Calculated properties

| crystal | symmetry | system | method | remark | result | experiment |
|---|---|---|---|---|---|---|
| ordered In0.5Ga0.5Se | P3m1 | +3% strain applied along the [11-20] axis | rev-vdW-DF2 | - | lattice constant a 3.924 Å; lattice constant c 32.54 Å; density 5.147 g/cm³; mean distance to the nearest neighbour 2.574 Å; shortest distance from In to its first shell of neighbours 2.635 Å; longest distance from In to its first shell of neighbours 2.799 Å | - |
| RbGe2AsBr2 | P-6m2 | - | DFT-PBEsol | - | bulk modulus 36 GPa | - |
| AgIn | P4/mmm | under biaxial strain of +2.4% in the (001) plane | DFT (LDA) | - | strain normal to the (001) plane -2.833 % | - |
| RbF | Fm-3m | keeping the CsF lattice | DFT (LDA) | - | mean electronic relative permittivity 2.071; long-wavelength refractive index (mean over directions) 1.439; birefringence (extraordinary less ordinary index) 0.000 | unstrained RbF (cubic, Fm-3m): refractive index = 1.396 (at 589 nm); unstrained RbF (phase not stated): electronic permittivity = 1.96 (4 K) |
| ordered Mg0.5Zn0.5O | P-4m2 | - | DFT-HSE06 | - | calculated smallest direct gap 3.562 eV | Mg0.5Zn0.5O (alloy, P63mc): band gap = 4.5 eV (film) |
| CoAl5 | R-3c | - | DFT-r2SCAN | - | density of states within about 0.4 eV of the Fermi level 0.526 states/eV per atom | - |
| Cu2In2S3Se | C2 | - | SevenNet-l3i5 (machine-learned potential) | - | volume 22.6 Å³/atom | - |
| Zn6S4SeTe | P3m1 | - | Stillinger-Weber (force field) | - | volume 22.0 Å³/atom | - |
| Pb2ZrTiO6 | P4/mmm | - | DFT-PBE | doubtful | mean electron effective mass 0.80 m_e | - |
| NiCu4Al2 | R3m | +2.25% biaxial strain in the (0001) plane | EAM (force field) | - | energy relative to the unstrained cell 5.213 meV/atom; mean in-plane stress, positive in tension 2.727 GPa | - |
| Ga5AlN6 | R3 | - | DFT-r2SCAN | - | calculated band gap 2.75 eV | - |
| Ge3SO6 | Cmcm | under 2 GPa pressure | rev-vdW-DF2 | - | volume 14.2 Å³/atom | - |
| FeCo2Pd | P2/m | - | EAM (force field) | - | bulk modulus 166 GPa | - |
| Fe2RhCo | Cmmm | +1.5% biaxial strain in the (100) plane | PW91 | - | net magnetic moment 2.09 μB/atom | - |
| TaWS2Se2 | P3m1 | - | DFT (LDA) | doubtful: the average over energy may be far from the value at the Fermi level itself, and can even change the other way | density of states within about 0.2 eV of the Fermi level 0.439 states/eV per atom | - |
| ordered W0.25Mo0.75O3 | Pm | - | PBE0@PBE | - | calculated band gap 3.70 eV | - |
| TiO2 | P42/nmc | on the lattice of HfO2 | GW (G0W0 from LDA) | - | calculated band gap 2.91 eV | unstrained TiO2 (tetragonal): band gap = 3.1 eV |
| HfZrTi2N4 | Cmmm | +4.5% biaxial strain in (001), no Poisson relaxation | PW91 | - | density of states within about 0.2 eV of the Fermi level 0.509 states/eV per atom; energy relative to the unstrained cell 76.44 meV/atom; mean in-plane stress, positive in tension 22.75 GPa | - |
| VN | P63/mmc | under biaxial strain of +0.5% in the (0001) plane | RPBE | - | density of states within about 0.2 eV of the Fermi level 0.385 states/eV per atom; mean Fermi velocity 2.833 10⁵ m/s | - |
| GaAlN2 | P3m1 | -0.5% biaxial strain in the (0001) plane | SevenNet-l3i5 (machine-learned potential) | - | energy relative to the unstrained cell 0.732 meV/atom; mean in-plane stress, positive in tension -2.116 GPa | - |
| CoCu | P-3m1 | - | LAK | - | density of states within about 0.2 eV of the Fermi level 0.427 states/eV per atom; mean Fermi velocity 6.265 10⁵ m/s; spin polarisation near the Fermi level -34.49 %; largest spin moment on one atom 1.904 μB | - |
| Ga3AsSb2 | P3m1 | under biaxial strain of +1% in the (0001) plane | DFT-r2SCAN | - | energy relative to the unstrained cell 2.073 meV/atom; mean in-plane stress, positive in tension 1.285 GPa | - |
| IrFe3 | Cmmm | at 4 GPa | MACE-MPA-0 (machine-learned potential) | - | volume 12.7 Å³/atom | - |
| WMoSTe3 | P3m1 | - | rev-vdW-DF2 | - | volume 23.3 Å³/atom | - |